DFT results

willemite-II trisilicon tetranitride (I-43d), -3% strain applied along the [001] axis
functional: MACE-MPA-0 (machine-learned potential)
atomic volume: 9.7 A^3/atom
lab value: unstrained Si3N4 (P63/m): volume = 10.39 Å³/atom (150 K, diffraction)

TiPtSi (F-43m), at the lattice parameters of TiNiSi
functional: GW (G₀W₀@PBE)
computed Eg: 1.42 eV

LuGaAl2O6 (C2/m)
functional: SevenNet-0+D3(BJ) (machine-learned potential)
remark: without LO-TO splitting
highest phonon wavenumber at q = 0 (without LO–TO splitting): 863 cm⁻¹

FeIr3 (Pm-3m)
functional: revPBE
remark: not the ground state
C44: 192.2 GPa
largest atomic spin magnetic moment: 2.908 μ_B
Poisson's ratio from the Hill-averaged bulk and shear moduli: 0.261
polycrystalline longitudinal elastic wave velocity vl: 5.097 km/s
transverse acoustic velocity vT in polycrystalline form: 2.900 km/s
Debye characteristic temperature from elastic data: 396.7 K

L10 NiFe (P4/mmm)
functional: GGA-PBE
density of states within about 0.2 eV of the Fermi energy: 0.623 states/eV per atom
Fermi-surface average of vF: 4.678 10⁵ m/s
spin polarisation in the vicinity of the Fermi level: -29.17 %
largest atomic spin magnetic moment: 2.540 μ_B
lab value: NiFe (alloy, Fm-3m): ordered moment = 2.6 μB (for Fe, neutron diffuse scattering)

nickel monoantimonide (Fm-3m)
functional: GGA-PBEsol
atomic volume: 17.4 A^3/atom
lab value: NiSb (P63/mmc): volume = 17.28 Å³/atom (diffraction)

Li3Cd (Fm-3m)
functional: PBE+D4
atomic volume: 18.2 A^3/atom

Cd5ZnS3Se3 (P3m1)
functional: LAK
computed minimum direct band gap: 1.470 eV